Crystal & Symmetry & experiment & Theory & Volume [Å³ per atom] \\
\hline
In3AlO6 & R3 & - & r2SCAN meta-GGA & 11.5 \\
orthorhombic Y$_2$BeO$_4$ & Pnma & volume 12.98 Å³/atom (diffraction) & r2SCAN meta-GGA & 13.0 \\